ZrSe₂Br₂ [C2/m] was studied in HSE06+D3, where its theoretical direct band gap equals 2.089 eV. Within r²SCAN+D3(BJ), Ca3STe2 [P-3m1] is found to have a theoretical direct band gap of 2.791 eV. Within PBEsol, cuprite Cu₂O ([111] axis strained uniaxially by +2.25%) is found to have a theoretical direct band gap of 0.529 eV. In experiments on unstrained Cu2O (Pn-3m), the band gap is 2.17 eV (300 K, direct). Within LDA, GaCl₂I [C2/m] (at 3 GPa) is found to have a theoretical direct band gap of 2.891 eV. Within evGW@r²SCAN, YSeCl [F-43m] is found to have a theoretical direct band gap of 4.299 eV and a median of the optical transition energies of 7.592 eV. Within r²SCAN+D3(BJ), NbCsNa₂O₄ [I-42m] ((001) biaxial strain, ε∥ = -3%, ε⊥ = 0) is found to have a theoretical direct band gap of 4.678 eV. Within HSE06, MgSn4Se5 [C2/m] (on the lattice of MgPb4Se5) is found to have a theoretical direct band gap of 0.706 eV. BAs [R-3m] (in the BP lattice) was studied in HSE06, where its theoretical direct band gap equals 3.272 eV. In experiments on unstrained BAs (zinc blende, F-43m), the smallest direct gap is 4.12 eV (300 K, spectroscopic ellipsometry). Within HSE06, SnBi₂CaO₆ [R3] ([11-20] axis strained uniaxially by -0.5%) is found to have a theoretical direct band gap of 4.388 eV. Within r²SCAN+D3(BJ), HgBa₂O₂Cl₂ [C2/m] (in the Sr₂HgO₂Cl₂ lattice) is found to have a theoretical direct band gap of 4.415 eV. elpasolite-type AlNaCs₂F₆ ((001) biaxial strain, ε∥ = +2%, ε⊥ = 0) was studied in r2SCAN, where its theoretical direct band gap equals 7.687 eV. Within HISS, ordered In₀.₆Ga₀.₄P₀.₆As₀.₄ [Imm2] ((001) biaxial strain, ε∥ = +2%, ε⊥ = 0) is found to have a theoretical direct band gap of 1.393 eV, an energy relative to the unstrained structure of 10.02 meV per atom and an average of the two in-plane principal stresses (tension taken as positive) of 3.188 GPa.